Compound & Space group & System & Theory & Result & measured \\
\hline
rhombohedral perovskite LaAlO$_{3}$ & - & +1% isotropic strain within the (11-20) plane & HSE06@PBE & calculated band gap 5.30 eV & unstrained LaAlO3 (R-3c): band gap = 5.6 eV (single crystal, optical measurement) \\
Si$_{2}$GeN$_{4}$ & P2$_{1}$/m & uniaxial strain ε = +1% along [100] & GGA-PBE & calculated smallest direct gap 4.024 eV & - \\
Al2AsSb & P3m1 & - & GGA-PBEsol & bulk modulus 61 GPa & - \\
MgHgZn$_{2}$S$_{4}$ & P3m1 & -2.4% isotropic strain within the (0001) plane & GGA-PBE & lattice constant a 3.886 Å; lattice constant c 13.34 Å; density 4.605 g/cm³; mean distance to the nearest neighbour 2.385 Å; shortest distance from Hg to its first shell of neighbours 2.538 Å; longest distance from Hg to its first shell of neighbours 2.538 Å & - \\